DFT results

Task: estimate the PBE result for HfGe2SiO8 (P3) (+2.4% biaxial strain in the (0001) plane, other dimensions held).
Answer: energy difference ΔE with respect to the unstrained lattice 2.531 meV per atom and mean in-plane stress σ∥ (positive = tensile) 1.077 GPa

Q: What does PET-OMat-S (machine-learned potential) give for InBSbAs (P3m1)?
A: The second-order elastic constant C44 is 27.03 GPa.

Task: estimate the optB88-vdW result for the tantalum vanadium carbide Ta2VC3 (P-3m1) (-1.6% uniaxial strain along [0001]).
Answer: theoretical band gap Eg 0.00 eV

Task: estimate the PBEsol result for chalcopyrite GaCuSe2 (I-42d) (+1.6% biaxial strain in the (001) plane, other dimensions held).
Answer: mean nearest-neighbour (NN) spacing 2.424 Å, shortest Ga nearest-neighbour distance 2.458 Å and longest Ga bond length in the first coordination shell 2.458 Å

Q: What does MACE-MPA-0 (machine-learned potential) give for ordered AlSb0.75P0.25 (P-43m) (on the lattice of Ga4Sb3P)?
A: The bulk modulus B0 is 57 GPa.

Task: estimate the PBEsol result for a 2D sheet of ReSeS (remark: doubtful).
Answer: work function 4.23 eV

Task: estimate the PBEsol result for SnSi3C2Ge2 (Pmm2) (+2.4% biaxial strain in the (001) plane, other dimensions held).
Answer: near-Fermi-level density of states (DOS, window half-width ≈ 0.2 eV) 0.302 states/eV per atom and mean in-plane stress σ∥ (positive = tensile) 5.036 GPa

Task: estimate the PBEsol result for ordered Cd0.2Zn0.8S0.2Te0.8 (Imm2).
Answer: E_f -0.33 eV atom⁻¹

Task: estimate the RPBE result for the nickel indium antimonide Ni2InSb (Pmn2_1) (-3% uniaxial strain along [001]).
Answer: cell volume per atom 17.3 Å³/atom

Q: What does LDA give for the scandium indium aluminum oxide ScIn2AlO6 (Cm) (+1% biaxial strain in the (010) plane) (remark: doubtful)?
A: The mh* (harmonic average over directions) is 2.799 m₀.

Q: What does rev-vdW-DF2 give for ordered GeS0.125Se0.375Te0.5 (Pm) (+1.6% uniaxial strain along [010])?
A: The mh* (harmonic average over directions) is 0.323 m₀, the energy difference ΔE with respect to the unstrained lattice is 0.875 meV per atom and the stress along the uniaxial loading direction (positive for tension) is 0.732 GPa.

Task: estimate the LDA result for Li2PtGa (F-43m).
Answer: cell volume per atom 13.0 Å³/atom
Experiment gives it a volume of 13.97 Å³/atom (diffraction).

Q: What does LDA give for the hafnium sulfide HfS2 (Fm-3m)?
A: The calculated density is 7.095 g/cm^3, the mean nearest-neighbour (NN) spacing is 2.642 Å, the lattice parameter a is 6.101 Å and the mean bond length between the S site and its 4 nearest neighbours is 2.642 Å.
Experiment gives HfS2 (hexagonal, P-3m1) a density of 6 g/cm³.

Task: estimate the PBEsol result for Ni (Fm-3m) (no spin).
Answer: relative energy E_rel (FM-initialized state taken as zero) 49.40 meV per Ni atom

Task: estimate the r2SCAN result for the tantalum vanadium titanium carbide Ta2V2TiC5 (I4/mmm).
Answer: near-Fermi-level density of states (DOS, window half-width ≈ 0.2 eV) 0.482 states/eV per atom

Task: estimate the PBE result for ordered NbAs0.25P0.75 (C2) (-2.4% uniaxial strain along [010]).
Answer: cell volume per atom 16.2 Å³/atom

Task: estimate the MACE-MPA-0+D3(BJ) (machine-learned potential) result for ordered W0.75Mo0.25S1.75Se0.25 (P3m1) (-1.5% uniaxial strain along [1-100], other dimensions held).
Answer: energy difference ΔE with respect to the unstrained lattice 3.390 meV per atom and stress along the uniaxial loading direction (positive for tension) -4.067 GPa

Q: What does SevenNet-0 (machine-learned potential) give for the hafnium zirconium nitride Hf5ZrN6 (P-6m2) (at 4 GPa)?
A: The cell volume per atom is 11.6 Å³/atom.

Task: estimate the LDA result for ZrSSe (P3m1).
Answer: E_f -1.58 eV atom⁻¹

Task: estimate the PBE+U result for GdNb6PbSn4 (R-3m).
Answer: E_f -0.25 eV atom⁻¹

Task: estimate the PBEsol result for rock-salt LiCl (+1% biaxial strain in the (001) plane) (remark: without LO-TO splitting).
Answer: highest Γ-point phonon frequency 224 cm⁻¹
In the lab, LiCl (Fm-3m) shows a highest zone-centre phonon of 201 cm⁻¹ (film, far-infrared transmission).

Q: What does r2SCAN give for the niobium zirconium carbide Nb4Zr2C3 (C2/m)?
A: The theoretical band gap Eg is 0.00 eV.

Task: estimate the HSE06@PBE result for ordered In0.5Ga0.5S (P-6m2).
Answer: theoretical minimum vertical band gap 1.820 eV

Task: estimate the LDA result for ordered Nb0.5Ta0.5Si (P4/mmm).
Answer: E_f -0.17 eV atom⁻¹